{"compound": "NaKSeS", "space_group": "P3m1", "method": "WC", "V/N [Å3/atom]": 27.9}
{"compound": "FeTaF6", "space_group": "Fm-3m", "system": "+1% uniaxial strain along [001]", "method": "r2SCAN", "V/N [Å3/atom]": 16.3}
{"compound": "CuAl", "space_group": "P4/mmm", "method": "HSE06", "V/N [Å3/atom]": 13.4, "experimental value": "CuAl (C2/m): volume 14.03 Å³/atom (diffraction)"}
{"compound": "Sr₃SSe₂", "space_group": "P3̄m1", "system": "[11̄00] axis strained uniaxially by -0.5%", "method": "PBEsol", "V/N [Å3/atom]": 28.6}
{"compound": "PbCdSn₂Se₄", "space_group": "P2/m", "system": "(001) biaxial strain, ε = +0.8%", "method": "PBEsol", "V/N [Å3/atom]": 26.1}
{"compound": "Cu4Zn2Si2Se7S", "space_group": "Pm", "method": "r2SCAN", "V/N [Å3/atom]": 20.7}
{"compound": "SrCaZrPbO₆", "space_group": "R3", "method": "SevenNet-0 (machine-learned potential)", "V/N [Å3/atom]": 14.6}
{"compound": "PtNi2Al3", "space_group": "P4/mmm", "method": "HSEsol", "V/N [Å3/atom]": 12.4}
{"compound": "InZn₃GaSe₆", "space_group": "R3m", "method": "BEEF-vdW", "V/N [Å3/atom]": 25.5}
{"compound": "Hg₈S₆TeSe", "space_group": "Pm", "method": "r²SCAN0+SOC", "V/N [Å3/atom]": 26.7}
{"compound": "Pt4Pb", "space_group": "I4/m", "method": "LDA", "V/N [Å3/atom]": 16.3}
{"compound": "wolframite-type magnesium tungstate", "system": "(001) biaxial strain, ε = -2%", "method": "HSE06", "V/N [Å3/atom]": 10.6, "experimental value": "unstrained MgWO4 (P2/c): volume 11.00 Å³/atom (diffraction)"}
{"compound": "Ga2IBr", "space_group": "C2/m", "method": "HSE06+D3(BJ)", "V/N [Å3/atom]": 33.5}
{"compound": "BaPdO₃", "space_group": "P6₃22", "method": "SevenNet-0 (machine-learned potential)", "V/N [Å3/atom]": 17.9}
{"compound": "YWO₄", "space_group": "Cmmm", "method": "r²SCAN-L", "V/N [Å3/atom]": 13.1}
{"compound": "In6Te5S", "space_group": "Cm", "method": "rVV10", "V/N [Å3/atom]": 35.8}